Calculated properties

As measured, MgZn2O3 (alloy, P63mc) has a band gap of 3.99 eV (film, optical transmission). Within LDA, MgZn2O3 (space group I-4m2) (+2% biaxial strain in the (001) plane) is found to have a theoretical band gap of 1.38 eV.
Within rMS-RPBEl, Ag1 Al1 Hf1 Pd1 (space group F-43m) (in the unit cell of HfPdAgIn) is found to have a theoretical band gap of 0.00 eV.
Within r²SCAN, Co2 Hf1 Si2 (space group Fmmm) is found to have a theoretical band gap of 0.00 eV.
Within HSE06+D3(BJ), Zr2IClBr4 (space group Pm) is found to have a theoretical band gap of 0.64 eV.